First-principles data

Li₂YbGdF₈ (space group I4̄)
functional: PBEsol+SOC
remark: 4f moments left out
max. atomic spin moment ms: 6.758 μ_B
magnitude of the largest atomic orbital magnetic moment: 0.013 μ_B

Li₃CrO₃H₃ (space group R3)
functional: PBEsol
static k value: 12.8

Hf2SnSe3Te3 (space group P3m1)
functional: r2SCAN+D3(BJ)
formation energy from the elements: -0.96 eV/atom

Ta3Nb2CrC6 (space group P3m1)
functional: PBEsol+SOC
net magnetization: 0.13 μ_B/atom

GaB₂N₂P (space group Fmm2)
functional: RPA@r2SCAN
formation energy from the elements: -0.43 eV/atom

Y₂NiZn (space group P2₁/m), +1.6% uniaxial strain along [001], other dimensions held
functional: MACE-MPA-0 (machine-learned potential)
strain energy: 1.270 meV per atom
longitudinal stress in uniaxial tension (+) or compression (−): 1.151 GPa

In3GaP3As (space group P3m1)
functional: r2SCAN
atomic volume: 25.0 Å³/atom

LiNaSO₄ (space group I4̄)
functional: B1WC
computed bandgap energy: 7.39 eV

AlAsO₄ (space group C222₁)
functional: SevenNet-l3i5+D3(BJ) (machine-learned potential)
atomic volume: 14.7 Å³/atom
lab value: AlAsO4 (P3121): volume = 13.63 Å³/atom (293 K, diffraction)

Sc₃ZrNi₂ (space group P4/mmm), on the lattice of Sc3ZrPd2
functional: PBEsol
DOS within ~0.2 eV of EF: 1.081 states/eV per atom

C7H8O2Te (space group P-1), at 1 GPa
functional: r2SCAN+D3(BJ)
atomic volume: 9.8 Å³/atom

YGa5AlN7 (space group R3m), on the lattice of YSc5AlN7
functional: r2SCAN
nearest-neighbor distance averaged over all atoms: 2.100 Å
average nearest-neighbor distance at the 6-coordinate Ga site: 2.254 Å

BaSrLaTaO₆ (space group Cm)
functional: B1WC
computed lowest direct bandgap: 5.230 eV
median optical transition energy E_med: 9.607 eV

ScInAl₂N₄ (space group C2/m)
functional: r2SCAN
atomic volume: 10.1 Å³/atom

Mg₃Y₃RhAgCu (space group P6̄)
functional: PBEsol
formation energy from the elements: -0.39 eV/atom

V9O17 (space group P-1), +1.5% biaxial strain in the (001) plane, other dimensions held
functional: r2SCAN-L
net magnetization: 0.42 μ_B/atom

HgIrLi₂ (space group I4/mmm)
functional: SG4
DOS within ~0.2 eV of EF: 0.391 states/eV per atom

Mg₃GeZn₃O₇ (space group R3m), on the lattice of Mg3CdZn3O7
functional: r2SCAN
average electron effective mass: 0.38 m0

Cu₂HgSnTe₄ (space group Fmm2)
functional: BLYP
atomic volume: 33.3 Å³/atom

B8 BeTe, at 10 GPa
functional: r2SCAN
cell length a: 3.704 Å
cell length c: 5.826 Å
density: 6.553 g/cm³
nearest-neighbor distance averaged over all atoms: 2.588 Å
minimum first-shell coordination distance d_min of Te: 2.588 Å
maximum distance from Te to its first-shell neighbors: 2.588 Å
lab value: BeTe (zincblende, F-43m) at ambient pressure: density = 5.09 g/cm³ (calculated density)

Pu2SOF2 (space group I222)
functional: PBEsol
density: 9.595 g/cm³
nearest-neighbor distance averaged over all atoms: 2.430 Å
cell length a: 5.802 Å
unit-cell edge length b: 5.870 Å
cell length c: 11.67 Å

KH2PO3Se (space group Cm)
functional: GW (G0W0 from PBE)
computed bandgap energy: 6.54 eV

SrCu₂O₂ (space group I4₁/amd)
functional: HSE06
computed lowest direct bandgap: 3.280 eV
lab value: band gap = 3.3 eV

InAl₄Sb₄As (space group I4̄)
functional: HSE06
formation energy from the elements: -0.33 eV/atom

BaCdH4F8 (space group F222)
functional: DD-PBE0
computed bandgap energy: 11.24 eV

NbGa (space group Pnma)
functional: HISS
atomic volume: 16.3 Å³/atom

CoPt2 (space group Immm), spins up-up-down-down
functional: vdW-DF2
DOS within ~0.4 eV of EF: 1.562 states/eV per atom
max. atomic spin moment ms: 1.886 μ_B
energy referenced to the solution from a parallel initial spin alignment: 102.8 meV per Co atom

FeNi2Sb (space group Fm-3m)
functional: LDA
remark: not the ground state
net magnetization: 0.78 μ_B/atom

C₇H₁₀NO₅P (space group P1̄), at 2 GPa
functional: N12
remark: doubtful
average electron effective mass: 2.48 m0

Hf9Ta2NbO3 (space group P-3m1), -2.25% uniaxial strain along [0001]
functional: PET-OMat-S (machine-learned potential)
atomic volume: 17.4 Å³/atom

Ru₂Co₂Ni (space group I4mm)
functional: r2SCAN
remark: doubtful
G_Hill: 112.1 GPa
E_VRH: 287.1 GPa
elastic stiffness c11: 380.1 GPa
elastic stiffness c12: 124.5 GPa
elastic stiffness c13: 176.3 GPa
elastic stiffness c33: 258.0 GPa

TaNbGe (space group P6̄2m)
functional: PET-OMat-S (machine-learned potential)
remark: without LO-TO splitting
highest phonon wavenumber at q = 0 (without LO–TO splitting): 301 cm^-1